{"formula": "AlNaPt₃", "sg": "P6/mmm", "case": "+2% uniaxial strain parallel to [0001]", "xc": "GGA-PBE", "lattice constant a [Å]": 5.484, "lattice parameter c [Å]": 6.803, "crystallographic density Dx [g cm⁻³]": 11.91, "mean nearest-neighbour (NN) spacing [Å]": 2.637, "min. Pt–1NN distance [Å]": 2.513, "longest Pt bond length in the first coordination shell [Å]": 2.513}
{"formula": "HfMoPt8", "sg": "P-1", "case": "+2.4% uniaxial strain along [001]", "xc": "GGA-PBEsol", "volume per atom [Å3/atom]": 15.5}
{"formula": "tungsten diarsenide", "sg": "I4/mmm", "xc": "r2SCAN+rVV10", "density of states within about 0.2 eV of the Fermi energy [states/eV per atom]": 0.675, "mean carrier speed at the Fermi energy [10⁵ m/s]": 5.316}
{"formula": "RbCaBr2I", "sg": "Pmma", "xc": "HSE06@PBE", "theoretical lowest direct bandgap [eV]": 4.420}
{"formula": "silver indium tungsten oxide", "sg": "P2/c", "case": "(001) plane strained biaxially by -2.4%", "xc": "PBE0@PBE", "theoretical bandgap energy [eV]": 4.44, "experiment": "AgInW2O8 (P2/c): band gap = 3.12 eV (nanostructure, UV-vis diffuse reflectance)"}
{"formula": "AgIn₂Sr", "sg": "P4/mmm", "xc": "GGA-PBEsol", "elastic stiffness c13 [GPa]": 42.16, "elastic stiffness c33 [GPa]": 85.07, "elastic stiffness c44 [GPa]": 29.10, "polycrystalline Poisson's ratio ν (Hill average)": 0.314, "polycrystalline longitudinal sound velocity [km s⁻¹]": 3.200, "speed of sound (shear waves, polycrystal) [km s⁻¹]": 1.665}
{"formula": "zirconium orthogermanate", "sg": "R3̄m", "xc": "r²SCAN", "volume per atom [Å3/atom]": 25.6, "experiment": "ZrGeO4 (I41/a): volume = 10.41 Å³/atom (diffraction)"}
{"formula": "MgNa₂Se₂", "sg": "Ibam", "case": "-2.4% uniaxial strain parallel to [001]", "xc": "LDA", "theoretical bandgap energy [eV]": 2.09}
{"formula": "BiSbV₆", "sg": "P6̄m2", "xc": "GGA-PBE", "density of states within about 0.2 eV of the Fermi energy [states/eV per atom]": 0.877}
{"formula": "COSc₂", "sg": "P6̄m2", "xc": "MACE-MPA-0 (machine-learned potential)", "volume per atom [Å3/atom]": 13.8}
{"formula": "cubic strontium titanium oxide", "sg": "Pm3̄m", "case": "(001) plane strained biaxially by -0.8%", "xc": "LDA", "remark": "doubtful", "frequency of the lowest Γ-point optical mode (negative values denote imaginary frequencies) [cm^-1]": -71.71}
{"formula": "L12 FeNi₃", "sg": "Pm3̄m", "xc": "r²SCAN", "net magnetic moment μ [μB/atom]": 1.31, "experiment": "saturation moment per atom = 1.183 μB (magnetic induction)"}
{"formula": "Mg2SnSe2Te", "sg": "P3m1", "case": "at 1.5 GPa", "xc": "WC", "volume per atom [Å3/atom]": 24.2}
{"formula": "I₆K₃Mo", "sg": "Fm3̄m", "case": "keeping the K₃MoBr₆ lattice", "xc": "GGA-PBE", "net magnetic moment μ [μB/atom]": 0.30}
{"formula": "As₂CrV", "sg": "P3̄m1", "xc": "GGA-PBEsol", "density of states within about 0.2 eV of the Fermi energy [states/eV per atom]": 0.712, "mean carrier speed at the Fermi energy [10⁵ m/s]": 2.517, "electron spin polarization in an energy window around EF [%]": 2.26, "largest local magnetic moment (spin contribution) [μB]": 2.284}
{"formula": "AgAlMo₂O₈", "sg": "P3̄m1", "case": "at 1.5 GPa", "xc": "GLLB-SC", "theoretical lowest direct bandgap [eV]": 5.028}
{"formula": "InCl3", "case": "sheet", "xc": "rSCAN", "ionization energy [eV]": 8.61}
{"formula": "AlBN2", "sg": "P-6m2", "xc": "rev-vdW-DF2", "theoretical bandgap energy [eV]": 1.80}
{"formula": "GaBP2", "sg": "R3m", "xc": "PET-MAD-S 1.6 (machine-learned potential)", "bulk modulus B0 [GPa]": 114}
{"formula": "chalcopyrite silver indium disulfide", "case": "(110) plane strained biaxially by -3%", "xc": "r²SCAN", "theoretical lowest direct bandgap [eV]": 0.849, "experiment": "unstrained AgInS2 (tetragonal chalcopyrite, I-42d): band gap = 1.87 eV"}
{"formula": "AlBO3", "sg": "R-3c", "case": "on the lattice of CrBO3", "xc": "SCAN", "theoretical bandgap energy [eV]": 6.21}
{"formula": "HfSnSi2O8", "sg": "I-4m2", "xc": "GGA-PBE", "volume per atom [Å3/atom]": 11.0}
{"formula": "ordered ZnSe₀.₅S₀.₅", "sg": "P4̄m2", "case": "biaxially strained by +2% in the (001) plane, cell otherwise fixed", "xc": "GGA-PBE", "strain energy [meV atom⁻¹]": 7.689, "mean in-plane normal stress in the tension-positive convention [GPa]": 2.681}
{"formula": "O₆SnSr₂Ti", "sg": "I4/m", "xc": "GGA-PBEsol", "volume per atom [Å3/atom]": 12.5}
{"formula": "Cd₂Te₃Zn", "sg": "Imm2", "case": "(010) plane strained biaxially by -1%", "xc": "PET-MAD-S 1.6 (machine-learned potential)", "strain energy [meV atom⁻¹]": 1.468, "mean in-plane normal stress in the tension-positive convention [GPa]": -0.720}
{"formula": "C₆MoSi₂Ti₃", "sg": "C2", "case": "(001) plane strained biaxially by -1%", "xc": "LDA", "theoretical bandgap energy [eV]": 0.00}
{"formula": "Zn2STe", "sg": "R3m", "case": "+0.8% biaxial strain in the (0001) plane", "xc": "PBE+D3", "volume per atom [Å3/atom]": 24.3}
{"formula": "gamma-trigermanium tetranitride", "case": "[110] axis strained by +2%, remaining dimensions unchanged", "xc": "PET-OMAD-S (machine-learned potential)", "strain energy [meV atom⁻¹]": 5.620, "σ (uniaxial, tension positive) [GPa]": 9.018}
{"formula": "CoPtNi2", "sg": "Pmmm", "xc": "GGA-PBEsol", "lattice constant a [Å]": 2.588, "lattice constant b [Å]": 3.516, "lattice parameter c [Å]": 5.149, "crystallographic density Dx [g cm⁻³]": 13.16, "mean nearest-neighbour (NN) spacing [Å]": 2.460}
{"formula": "Al₂Ge₃N₈Zn₃", "sg": "Cmm2", "xc": "GGA-PBEsol", "longest Al bond length in the first coordination shell [Å]": 2.002}
{"formula": "In₂Li", "sg": "P3̄m1", "xc": "r²SCAN", "frequency of the lowest Γ-point optical mode (negative values denote imaginary frequencies) [cm^-1]": 38.17}
{"formula": "Al₅Co₃Rh₂", "sg": "P6̄m2", "xc": "LDA", "density of states within about 0.2 eV of the Fermi energy [states/eV per atom]": 0.920, "electron spin polarization in an energy window around EF [%]": -12.59, "largest local magnetic moment (spin contribution) [μB]": 1.852}